First-principles data

* sphalerite (ZnS), (111) plane strained biaxially by +1%: CHGNet 0.3.0 (machine-learned potential) energy relative to the unstrained cell 1.228 meV/atom, mean in-plane stress, positive in tension 1.193 GPa
* MnPtTe2 (Pmma), +2% [100] uniaxial strain: DFT (PBEsol) magnetic moment 0.8 μB per atom
* alpha-quartz SiO2 (P3121), at 10 GPa: DFT (PBE) lattice constant a 4.669 Å, lattice constant c 5.265 Å, density 3.011 g/cm³, mean distance to the nearest neighbour 1.615 Å, shortest distance from O to its first shell of neighbours 1.615 Å, longest distance from O to its first shell of neighbours 1.624 Å; vs lab value: SiO2 (low quartz (α quartz), P3121) at ambient pressure: a = 4.913, c = 5.405 Å; SiO2 (β-quartz (low-temperature form, trigonal), P3121) at ambient pressure: density 2.65 g/cm³ (293 K)
* TiMoSe2Te2, atomically thin sheet: DFT (PBEsol) (remark: doubtful) work function 4.8 eV
* Hf2Ag (I4/mmm): DFT (PBE) density of states within about 0.2 eV of the Fermi level 0.418 states/eV per atom, mean Fermi velocity 4.512 10⁵ m/s
* Ba4Sb3 (I-43d): DFT-LDA (remark: doubtful: it includes the strain energy of another functional's geometry) formation energy -1.1 eV per atom
* Cd3S2Se (P-3m1): DFT (PBEsol) volume 21 Å³ per atom
* HfTiCoSi2 (I-4m2): PET-OMat-S (machine-learned potential) lowest optical phonon at the zone centre (negative if imaginary) 107.6 cm⁻¹
* NbMoCo6 (P-6m2): BLYP (remark: doubtful: it includes the strain energy of another functional's geometry) formation energy -0.1 eV per atom
* SiGe (Pmma), -1% biaxial strain in the (100) plane: PET-OMAD-S (machine-learned potential) energy relative to the unstrained cell 2.229 meV/atom, mean in-plane stress, positive in tension -1.665 GPa
* CsHSO4 (P21/c), (100) plane strained biaxially by -1.5%: PBE+D3(BJ) volume 16 Å³ per atom; vs lab value: unstrained CsHSO4 (P21/c): volume 16.34 Å³/atom (diffraction)
* Ca2H2ClBr (P4mm): DFT (PBE) (remark: doubtful) hole mass (harmonic mean over directions) 2.060 m_e
* Zn4SSe2Te (Cm): BLYP hole mass (harmonic mean over directions) 0.213 m_e
* KFe2As2 (I4/mmm): DFT (PBE) volume 20 Å³ per atom
* BiS2 (C2/m): PBE+D3 volume 25 Å³ per atom
* TaSbO5 (I4mm): PET-OMat-S+D3(BJ) (machine-learned potential) lowest optical phonon at the zone centre (negative if imaginary) -152.7 cm⁻¹
* InS (P63/mmc), hexagonal wurtzite as starting point: r2SCAN+D3(BJ) (remark: doubtful: it includes the strain energy of another functional's geometry) formation energy -0.5 eV per atom; vs lab value: InS (Pnnm): formation enthalpy -33 kcal/mol (298 K)
* Mg2SnSiN4 (I-4), (001) plane strained biaxially by +2%: TPSS electron effective mass 0.25 electron masses
* CaPbHf2O6 (P4mm): DFT (PBEsol) lattice constant a 4.064 Å, lattice constant c 8.358 Å, density 8.425 g/cm³, mean distance to the nearest neighbour 2.112 Å
* W2Mo2S5Se3, atomically thin sheet, in-plane uniaxial ε = +3.6%, ⊥ shortest lattice translation, other dimensions kept constant: DFT (PBEsol) hole mass (harmonic mean over directions) 2.692 m_e, energy relative to the unstrained cell 14.71 meV/atom, uniaxial stress, positive in tension 4.393 N/m
* PtSb2 (P-3m1): DFT-LDA density of states within about 0.4 eV of the Fermi level 0.467 states/eV per atom
* SrO2 (I41/amd): DFT (PBEsol) formation energy -1.2 eV per atom; vs lab value: SrO2 (I4/mmm): formation enthalpy -633.4 kJ/mol (298 K)
* Ni6Tl4B (P63/mmc): DFT (PBE) magnetic moment 0.0 μB per atom
* CsAsI4 (Cmmm): DFT-LDA (remark: doubtful: it includes the strain energy of another functional's geometry) formation energy -0.8 eV per atom